| Crystal | Symmetry | Method | Calculated bandgap energy [eV] | measured |
|---|---|---|---|---|
| AlTaO₄ | C2/c | DFT-PBE | 3.34 | - |
| GaAlO₃ | R-3 | GW (G0W0@PBE) | 6.73 | GaAlO3 (alloy, R-3c): band gap = 6.45 eV (film, XPS energy-loss onset) |